Formula, Symmetry, Theory, Result, observed
Mn3LiO6(0 1 0) surface, "Cm, #8", r2SCAN, surface energy 1.82 J/m², -
1T-MnO2, -, r2SCAN+U, volume 11.1 Å³ per atom, MnO2 (P42/mnm): volume = 9.25 Å³/atom (diffraction)